First-principles data

[rVV10] 2H-WS2, sheared by +1.2% between the [11-20] and [1-100] axes (remark: doubtful): electron effective mass m* = 0.56 m0
[MACE-MPA-0 (machine-learned potential)] Ti2RhNi8 (C2/m) (remark: without LO-TO splitting): ω_max(Γ) = 239 cm-1
[PBEsol] Ga2AlB2P5 (R3m), +2% uniaxial strain along [0001]: average volume per atom = 16.8 Å³ per atom
[r2SCAN] orthorhombic Cs2RbTaS2Se2 (Ccc2): hole effective mass (harmonic mean over directions) = 1.910 m0, energy relative to the Fmm2 ordering = -8.855 meV/atom
[MACE-MPA-0 (machine-learned potential)] tetragonal Ta4CrFe3 (I4/mmm), I4/mmm atomic arrangement with 50% mixed pairs: average volume per atom = 14.4 Å³ per atom
[HSE12] monoclinic C6H9N3S2 (P2_1): calculated band gap = 3.22 eV
[MACE-MPA-0 (machine-learned potential)] rhombohedral HfTiFe3As2 (R3m): average volume per atom = 13.7 Å³ per atom
[HSE06] trigonal CaCd2AsSb (P3m1), lattice fixed to that of CaMg2AsSb: calculated band gap = 0.50 eV
[PBEsol] ilmenite NiTiO3, +2% uniaxial deformation along [0001]: average volume per atom = 9.9 Å³ per atom; vs experimental value: unstrained NiTiO3 (R-3): volume 10.08 Å³/atom (diffraction)
[HSE06] Y5Cu4Al (P4/mmm): average volume per atom = 21.8 Å³ per atom
[PBEsol] trigonal BaIrRhO6 (P312): electronic DOS in a window of about ±0.4 eV centered on the Fermi energy = 0.639 states/eV per atom
[DD-r²SCANH] Sc2In3AlN6 (P3m1), +3.6% biaxial strain in the (0001) plane, other dimensions held: calculated band gap = 2.21 eV
[HSEsol] trigonal ordered AlP0.5As0.5 (P3m1): calculated band gap = 2.26 eV
[GW (G0W0@HSE06)] GaBAs2 (P-4m2): calculated minimum direct band gap = 1.566 eV
[DD-PBE0] CdBH5 (C2/c), -1.5% biaxial strain in the (001) plane: calculated band gap = 4.25 eV
[PET-MAD-S 1.6+D3(BJ) (machine-learned potential)] rhombohedral K2TeI6 (R-3): G_Hill = 4.25 GPa, Young's modulus (Voigt–Reuss–Hill average) = 11.45 GPa, elastic stiffness constant C11 = 19.94 GPa, elastic stiffness constant C12 = 9.82 GPa, elastic stiffness constant C13 = 9.16 GPa, elastic stiffness constant C33 = 15.89 GPa
[r2SCAN] orthorhombic FeRuZn6 (Cmcm), sheared by +1.5% between the [010] and [001] axes: magnetization M = 0.00 μB/atom
[WC] Pd2Ge (P63/mmc), on the lattice of Pd2Sn: electronic DOS in a window of about ±0.2 eV centered on the Fermi energy = 0.686 states/eV per atom
[HSE06] InAlPSb (P21/m), +2% biaxial strain in the (001) plane, other dimensions held: electronic DOS in a window of about ±0.2 eV centered on the Fermi energy = 0.233 states/eV per atom, E(ε) − E(0) = 7.353 meV/atom, direction-averaged in-plane stress σip (positive for tension) = 2.431 GPa
[PBEsol] InCl3, sheet: electron effective mass m* = 0.76 m0
[MS-B86bl] cubic LiLuNiPb (F-43m): electron effective mass m* = 0.61 m0
[r2SCAN] PbZn4Te5 (R-3m), at 3 GPa (remark: doubtful): electronic DOS in a window of about ±0.2 eV centered on the Fermi energy = 0.223 states/eV per atom
[r2SCAN] rhombohedral AlGa4Sb3As2 (R3m): average volume per atom = 26.6 Å³ per atom
[HSE06] tetragonal ordered K0.6Na0.4Br (I4/mmm), lattice fixed to that of K3In2Br5: calculated minimum direct band gap = 5.028 eV